Computed values

1. monoclinic Pt₃Ag in C2/m: PET-OMAD-S (machine-learned potential) volume 15.3 Å³/atom; vs measured: Pt3Ag (Pm-3m): volume = 14.83 Å³/atom (diffraction)
2. W4AlGa in Cmmm: DFT-PBEsol ω_max(Γ) of the simulation cell 350.0 1/cm, mixing enthalpy with respect to I4/mmm W₂Al and I4/mmm W₂Ga 2.508 meV per atom